Crystal, Symmetry, Case, Theory, Result, expt.
Mg2Zn2SeTe3, #6, -, DFT-LDA, effective mass of electrons 0.10 m_0, -
orthorhombic strontium zirconium trioxide, #62, -, GGA-PBEsol, average volume per atom 13.7 Å3/atom, volume = 13.79 Å³/atom (diffraction)
LaBrCl2, Pm, -1.5% uniaxial strain along [100], GGA-PBEsol, computed band-gap energy 3.73 eV, -
scandium silver copper chloride (Sc2AgCuCl8), #81, +4.5% biaxial (110) strain at constant perpendicular cell length, GGA-PBEsol, computed band-gap energy 2.06 eV, -
vanadium silver zinc oxide (V3Ag4ZnO8), #12, -, PBE+U, magnetic moment 0.06 μ_B/atom, -
SrSnS2, P21/c, -, GGA-PBEsol, average volume per atom 25.4 Å3/atom, -
manganese iridium mercury germanide (Mn2Ir4HgGe), #166, -1.5% biaxial strain parallel to (0001), GGA-PBE, average volume per atom 14.7 Å3/atom, -
SnGeTe2, #8, +1.5% biaxial strain parallel to (001), PBE0, computed minimum direct energy gap 1.144 eV, -
barium calcium tin oxide (BaCaSn2O6), #123, -, DFT-LDA, effective mass of electrons 0.20 m_0, -
indium(II) selenide (InSe), -, "two-dimensional crystal, under an in-plane biaxial strain of +3%", PBE0@PBE, ionisation energy 6.61 eV, -
magnesium tin zinc oxide (Mg4SnZnO6), #10, P = 6 GPa, GGA-PBEsol, a 5.273 Å; unit cell dimension b 3.017 Å; c-axis length 7.675 Å; density 5.131 g/cm³; average nearest-neighbor distance 2.100 Å; shortest O–X distance (X in the first shell) 2.019 Å, -
indium gallium carbide (InGa3C3), #187, -, GGA-PBEsol, c-axis length 9.756 Å; density 6.133 g/cm³, -